- NaBe4Bi3 [R-3m]: SCAN electronic density of states near the Fermi level (within about 0.2 eV) 0.123 states/eV per atom
- MgPb2Zn3Te6 [P3m1], fixed MgHg2Zn3Te6 cell: HSE06 calculated lowest direct band-gap energy E_dir 1.263 eV, directionally averaged hole effective mass (harmonic mean) 0.400 mₑ
- Sc7Fe2Te2 [Imm2]: optPBE-vdW net magnetization 0.08 μB/atom
- FeNi4Zn2Sn [P4/mmm]: MACE-MPA-0 (machine-learned potential) (remark: not the ground state; doubtful: it relaxed to a cell whose proportions differ from the given one's by over 8%) formation energy -0.12 eV atom⁻¹
- PtSbS [P213], at a pressure of 6 GPa: HSE06 calculated VBM–CBM gap 0.00 eV [lab value: PtSbS (P213) at ambient pressure: band gap = 0 eV (a metal, no gap)]
- TaRh [P4/mmm]: WC calculated VBM–CBM gap 0.00 eV [lab value: TaRh (phase not stated): band gap = 0 eV (a metal, no gap)]
- In3Al2PSb4 [C2], +3% biaxial (001) strain at constant perpendicular cell length: HSE06 average distance from each atom to its closest neighbor 2.640 Å, shortest Sb nearest-neighbour distance 2.719 Å, longest Sb bond length in the first coordination shell 2.896 Å
- HgCdZnSe3 [Imm2]: r2SCAN bulk modulus B0 55 GPa